Calculated properties

Within r2SCAN, orthorhombic SnHfSrBaO6 (space group No. 47) (uniaxial strain ∥ [010]: +1.6%) (remark: doubtful) is found to have a min. O–1NN distance of 2.060 Å.
monoclinic TaTiSe2Te2 (space group No. 6) was studied in MACE-MPA-0 (machine-learned potential), where its formation energy equals -0.8 eV/atom.
rhombohedral CoRuSi4 (space group No. 166) (pressure: 4 GPa) was studied in PBEsol, where its relative volume variation equals -1.994 %.
As measured, AgInSe2 (I-42d) at ambient pressure has a volume of 27.00 Å³/atom (diffraction). Within PBE+D4, chalcopyrite silver indium selenide (pressure: 1.5 GPa) is found to have an average volume per atom of 27 Å3/atom.
Within PBE+D3(BJ), ZnSnF6 (space group Pm) is found to have a G_H of 15.87 GPa, an isotropic Young's modulus in the Voigt–Reuss–Hill (VRH) scheme of 43.33 GPa, a Hill-averaged Poisson ratio of 0.365, a longitudinal wave speed c_L in a polycrystal of 4.013 km/s and a transverse sound velocity v_t of the polycrystalline aggregate of 1.847 km/s.
NaPdPSe4 (space group I4/mcm) (-1% biaxial strain in the (100) plane) was studied in PBE0@PBE, where its calculated band-gap energy equals 2.3 eV.
rhombohedral VNb4C5 (space group No. 166) (pressure: 4 GPa) was studied in PBEsol, where its relative volume variation equals -1.215 %.
Within GFN1-xTB (tight binding), trigonal Ga5InP3As3 (space group No. 156) (pressure: 3 GPa) is found to have an average volume per atom of 22 Å3/atom.
monoclinic InGaO3 was studied in PBEsol, where its conduction-band effective mass equals 0.19 m_e.
Within r2SCAN, a two-dimensional (2D) nanosheet of TiSiTe (remark: without LO-TO splitting) is found to have a maximum zone-center phonon frequency (no LO-TO splitting) of 362 cm-1.
orthorhombic ordered AgCl0.5Br0.5 (space group No. 74) ((001) in-plane biaxial strain of +3.6%) was studied in PBE, where its average volume per atom equals 24 Å3/atom.
Within PBEsol, monoclinic Ir2CoHfSi4 (space group No. 6) is found to have an a of 5.490 Å, a cell length b of 3.672 Å, a unit-cell edge length c of 5.756 Å, a density of 10.72 g/cc, a mean nearest-neighbour (NN) spacing of 2.354 Å and a lattice parameter β (conventional cell) of 101.4 degrees.
Within rigid-ion Morse (force field), BaSrTi2O6 (space group P4/mmm) (+2.4% uniaxial strain along [100]) is found to have an average volume per atom of 13 Å3/atom.
Within SevenNet-0 (machine-learned potential), rock-salt hafnium carbide (+1% biaxial strain in (001), no Poisson relaxation) is found to have a minimum optical phonon frequency ω_min at the Γ point (imaginary modes negative) of 314.7 cm-1.
Within r2SCAN, orthorhombic HfLaNO2 (space group No. 51) (pressure: 6 GPa) is found to have a maximum distance from O to its first-shell neighbors of 2.121 Å and a relative volume variation of -2.966 %.
Within PBEsol, trigonal ordered Mg0.5Hg0.5Se (space group No. 156) (uniaxial strain ∥ [1-100]: -0.75%) is found to have an average volume per atom of 28 Å3/atom.
K4PI (space group R-3m) was studied in PET-OMAD-S (machine-learned potential) (remark: doubtful: differences from other cells or methods may come from unequal k-meshes, smearings or other settings), where its G_H equals 7.32 GPa, its isotropic Young's modulus in the Voigt–Reuss–Hill (VRH) scheme equals 17.56 GPa, its C11 equals 22.10 GPa, its C12 equals 7.53 GPa, its C13 equals 3.72 GPa and its C33 equals 15.86 GPa.
HfZrS2Se2 (space group P-3m1) (+2% biaxial strain in the (0001) plane, other dimensions held) was studied in PBE+D3(BJ) (remark: without LO-TO splitting), where its maximum zone-center phonon frequency (no LO-TO splitting) equals 305 cm-1.
trigonal AlScCu2O4 (space group No. 164) was studied in r²SCAN+rVV10 (remark: doubtful), where its hole effective mass m_h* harmonically averaged over directions equals 2.066 m_e.
HfZrTi2Se8 (space group P3m1) (+2% biaxial strain in the (0001) plane) was studied in r²SCAN+D3(BJ), where its a equals 3.737 Å, its unit-cell edge length c equals 24.08 Å, its density equals 5.686 g/cc, its mean nearest-neighbour (NN) spacing equals 2.631 Å, its min. Ti–1NN distance equals 2.593 Å and its maximum distance from Ti to its first-shell neighbors equals 2.593 Å.
orthorhombic Zn2SrBaO2S2 (space group No. 38) ((001) in-plane biaxial strain of -2.25%) was studied in r²SCAN+rVV10, where its hole effective mass m_h* harmonically averaged over directions equals 0.678 m_e.
Within PET-MAD-S 1.6 (machine-learned potential), rhombohedral InCdScO4 (space group No. 160) (pressure: 3 GPa) is found to have an average volume per atom of 13 Å3/atom.
Within LDA, cubic SiTi (space group No. 225) (remark: without LO-TO splitting) is found to have a maximum zone-center phonon frequency (no LO-TO splitting) of 420 cm-1.
BAs (space group P63/mmc) (+1.5% uniaxial strain along [11-20]) was studied in rev-vdW-DF2, where its minimum optical phonon frequency ω_min at the Γ point (imaginary modes negative) equals 30.86 cm-1.
Within PBE, orthorhombic Sn8AuPd (space group No. 21) is found to have an a of 6.625 Å, a cell length b of 11.78 Å, a unit-cell edge length c of 6.542 Å, a density of 8.151 g/cc and a mean nearest-neighbour (NN) spacing of 2.841 Å.
trigonal MnCrPGe (space group No. 156) was studied in PBEsol (remark: not the ground state), where its average volume per atom equals 12 Å3/atom.
tetragonal Ge5HfN8 (space group No. 82) was studied in optB88-vdW (remark: doubtful), where its hole effective mass m_h* harmonically averaged over directions equals 1.030 m_e.
Within MACE-MPA-0 (machine-learned potential), SiGe (space group Pmma) (-1.2% biaxial strain in the (100) plane) is found to have an average volume per atom of 21 Å3/atom.
Cu2SiO4 (space group I41/amd) (+2.4% biaxial strain in the (001) plane) was studied in SevenNet-l3i5 (machine-learned potential), where its average volume per atom equals 11 Å3/atom.
trigonal CoRu (space group No. 156) was studied in MACE-MPA-0 (machine-learned potential), where its average volume per atom equals 13 Å3/atom.
Within MACE-MPA-0 (machine-learned potential), CdZnSe2 (space group P3m1) is found to have a B_0 of 47 GPa.
Within PBE, Ho6Mn6CoAl16 (space group Fm-3m) is found to have an average volume per atom of 17 Å3/atom.